Measurements on Ta (Im-3m) find a bulk modulus of 196.3 GPa. r²SCAN+D3 predicts that Ta [Im-3m] has a bulk elastic modulus of 209 GPa.
As measured, CsCl (Pm-3m) has a bulk modulus of 18 GPa (static compression). RPBE predicts that alpha-CsCl [Pm-3m] has a bulk elastic modulus of 10 GPa.
As measured, NiCr2O4 (I41/amd) has a bulk modulus of 183 GPa (powder, 300 K, synchrotron XRD in helium-loaded diamond-anvil cell). PBE0 predicts that NiCr2O4 [Fd-3m] has a bulk elastic modulus of 199 GPa.
In the lab, CuGaS2 (I-42d) shows a bulk modulus of 96 GPa. DFT-r2SCAN gives chalcopyrite CuGaS2 [I-42d] a bulk elastic modulus of 86 GPa.
As measured, ZnGeP2 (I-42d) has a bulk modulus of 79 GPa (energy-dispersive x-ray diffraction in a diamond anvil cell). r²SCAN+D4 predicts that chalcopyrite ZnGeP2 [I-42d] has a bulk elastic modulus of 87 GPa.
vdW-DF-cx gives erbium palladium antimonide (ErPdSb) [F-43m] a bulk elastic modulus of 103 GPa.
In the lab, WC (P-6m2) shows a bulk modulus of 397 GPa (powder, synchrotron XRD in a diamond anvil cell). r²SCAN+D3 gives hexagonal WC [P-6m2] a bulk elastic modulus of 412 GPa.
Measurements on BaMoO4 (I41/a) find a bulk modulus of 56 GPa (scheelite, high-pressure synchrotron powder X-ray diffraction). BLYP, under hydrostatic pressure gives tetragonal BaMoO4 a bulk elastic modulus of 51 GPa.
Experiment gives Mn2SiO4 (Pnma) a bulk modulus of 129.8 GPa (single crystal, 295 K, Brillouin spectroscopy). revPBE gives Mn2SiO4 olivine a bulk elastic modulus of 106 GPa.
Experimentally, CdCr2Se4 (Fd-3m) has a bulk modulus of 81 GPa (powder, 300 K, synchrotron XRD in helium). rVV10 gives spinel CdCr2Se4 [Fd-3m] a bulk elastic modulus of 67 GPa.
Measurements on Bi (R-3m) find a bulk modulus of 31.6 GPa. r²SCAN+D3, Reuss's bound, as under hydrostatic pressure gives Bi-I a bulk elastic modulus of 30 GPa.
r²SCANh gives eulytite-type Bi4Ge3O12 a bulk elastic modulus of 58 GPa.
optB86b-vdW predicts that sodium manganese fluoride (NaMnF3) [Pnma] has a bulk elastic modulus of 64 GPa.
r²SCAN+U, Reuss's bound at 300 K gives cesium potassium manganese fluoride (Cs2KMnF6) [Fm-3m] a bulk elastic modulus of 34 GPa.
Measurements on MgS (Fm-3m) find a bulk modulus of 78.9 GPa. DFT (LDA) predicts that rock-salt MgS has a bulk elastic modulus of 83 GPa.
Experimentally, CaSnO3 (Pnma) has a bulk modulus of 166 GPa (powder, ultrasonic interferometry). HSEsol gives CaSnO3 [Pnma] a bulk elastic modulus of 177 GPa.
Experimentally, CsF (Fm-3m) has a bulk modulus of 23.5 GPa (rock-salt). r²SCAN0 predicts that B1 CsF has a bulk elastic modulus of 27 GPa.
As measured, Fe (Im-3m) has a bulk modulus of 168.3 GPa (bcc). r²SCAN, Reuss's bound at 300 K gives alpha-Fe a bulk elastic modulus of 168 GPa.
LAK predicts that inyoite (CaB3O3(OH)5·4H2O) has a bulk elastic modulus of 34 GPa.
Experimentally, EuS (Fm-3m) has a bulk modulus of 61 GPa (298 K). DFT-r2SCAN predicts that rock-salt EuS has a bulk elastic modulus of 56 GPa.
BEEF-vdW predicts that Ca3Ga3TaSi2O14 [P321] has a bulk elastic modulus of 98 GPa.
Experimentally, LiLuF4 (I41/a) has a bulk modulus of 85 GPa (tetragonal I4_1/a, Birch-Murnaghan fit to experimental P-V data). revPBE predicts that scheelite LiLuF4 has a bulk elastic modulus of 73 GPa.
When ZnS (F-43m) is measured, the bulk modulus is 76.9 GPa (zincblende, experimental value quoted from literature). BEEF-vdW gives sphalerite (ZnS) a bulk elastic modulus of 66 GPa.
As measured, BaSnO3 (Pm-3m) has a bulk modulus of 145.8 GPa (polycrystal, 95% dense, ultrasonic pulse-echo). BEEF-vdW predicts that cubic BaSnO3 has a bulk elastic modulus of 130 GPa.
Experiment gives Nb (Im-3m) a bulk modulus of 170.2 GPa (bcc). r²SCAN+rVV10 predicts that Nb [Im-3m] has a bulk elastic modulus of 180 GPa.
Experiment gives SiC (F-43m) a bulk modulus of 225 GPa (zinc blende (3C, beta), quoted earlier experiment). HSE06+D3 predicts that 3C-SiC has a bulk elastic modulus of 242 GPa.
Experiment gives MgCr2O4 (Cmcm) a bulk modulus of 185.4 GPa (with its pressure derivative fixed at 4, by x-ray diffraction under pressure). RPBE gives CaTi2O4-type MgCr2O4 a bulk elastic modulus of 167 GPa.
Experiment gives ScAl3 (Pm-3m) a bulk modulus of 91.5 GPa (L12 ordered cubic, 298 K). DFT-HSE06 predicts that L12 ScAl3 [Pm-3m] has a bulk elastic modulus of 92 GPa.
Experiment gives HfC (Fm-3m) a bulk modulus of 242 GPa (room-temperature experiment of Brown et al. 1966). DFT-HSE06 gives rock-salt HfC a bulk elastic modulus of 248 GPa.
optB86b-vdW predicts that awaruite (FeNi3) has a bulk elastic modulus of 210 GPa.
revPBE+D3 gives alpha-quartz-type GaAsO4 a bulk elastic modulus of 38 GPa.
Experiment gives NiSO4·H2O (C2/c) a bulk modulus of 60 GPa (monoclinic kieserite type (alpha), high-pressure crystallography). PBEsol, Reuss's bound at 300 K, on the crystal relaxed again in that gives dwornikite (NiSO4·H2O) a bulk elastic modulus of 61 GPa.